Crystal & Symmetry & Functional & Result & experimental value \\
\hline
CoFeF6 & P-1, triclinic & r2SCAN+U & elastic constant C45 -5.0 GPa; elastic constant C46 -2.6 GPa; elastic constant C56 -16.1 GPa & - \\
Au4ZnIn & Imma, orthorhombic & DFT (r2SCAN) & electronic density of states N(E_F) with SO coupling 0.29 per eV per atom & - \\
FeAuF6 & R-3, rhombohedral & r2SCAN+U & T_C 598 K; magnetic transition temperature (MFA) 859 K; Curie–Weiss temperature -662 K; width of the magnon spectrum 218 meV; quadratic spin-wave dispersion coefficient 605 meV Å²; exchange constant A 6.8 pJ/m & - \\
MnO2 & P42/m, tetragonal & r2SCAN+U & highest spin moment in any atom-centred sphere 2.70 μB; average spin splitting in the highest 1 eV of occupied states 0.035 eV; splitting between spin-up and spin-down bands averaged over the bottom 1 eV of empty states 0.024 eV; ΔE (lowest non-altermagnetic order minus lowest altermagnetic order) 3.5 meV per magnetic atom & MnO2 (rutile, P42/mnm): ordered moment 2.34 μB (for Mn, neutron scattering) \\
Ca2Ga2O2Se3 & P-3m1 & r2SCAN+rVV10 & elastic constant C11 112 GPa; elastic constant C12 31.2 GPa; elastic constant C13 17.5 GPa; elastic constant C33 52.9 GPa; elastic constant C44 14.7 GPa; elastic constant C14 -2.1 GPa & - \\
MnV4S8 & P63/mmc, hexagonal & DFT (r2SCAN) & hole effective mass in the ab plane 6.1 m_e; m_h* along c 6.0 m_e & - \\
Y3Mg3PdCuZn & P-6, hexagonal & DFT (r2SCAN) & g(E_F) 0.76 per eV per atom & - \\
AgCuGa2Te2Se2 & C2, monoclinic & r2SCAN+rVV10 & elastic constant C11 92.6 GPa; elastic constant C12 49.1 GPa; elastic constant C13 31.4 GPa; elastic constant C22 76.3 GPa; elastic constant C23 50.3 GPa; elastic constant C33 99.6 GPa & - \\
HfTaTe4 & P2/m & r2SCAN+rVV10 & atomic volume 29 Å³/atom & - \\
MgRh2P2 & I4/mmm, tetragonal & DFT (r2SCAN) & ρ × λ (worst axis) 45.0 ×10⁻¹⁶ Ω m² & - \\
Cu2MnGaTe4 & I-42m & r2SCAN+rVV10 & Mn quadrupolar coupling constant C_Q (absolute value) 5.71 MHz; max. NQR freq. (Mn) 1.71 MHz; electric field gradient (EFG) V_zz at gallium nuclei -0.29 ×10²¹ V/m²; η of the EFG at Ga 0.00; Ga quadrupolar coupling constant C_Q (absolute value) 1.19 MHz; max. NQR freq. (Ga) 0.597 MHz & - \\
Y2CuIn & Fm-3m & DFT (r2SCAN) & atomic volume 24 Å³/atom & - \\
La2MgNi2Al3 & Cm, monoclinic & DFT (r2SCAN) & atomic volume 20 Å³/atom & - \\
Eu5(PO4)3Cl & P63/m & DFT (r2SCAN) & m_e* 0.52 m_e & - \\
SrScBS4 & P21/m, monoclinic & DFT (r2SCAN) & hydrostatic pressure coefficient of the energy gap -24.9 meV/GPa; calculated band-gap deformation potential dE_g/d ln V 1.37 eV; calculated dE_g^dir/d ln V 0.08 eV; bulk modulus 55.1 GPa & - \\
Na2Cd(SO4)2·2H2O & P21/c, monoclinic & DFT (r2SCAN) & atomic volume 11 Å³/atom & volume 10.84 Å³/atom (diffraction) \\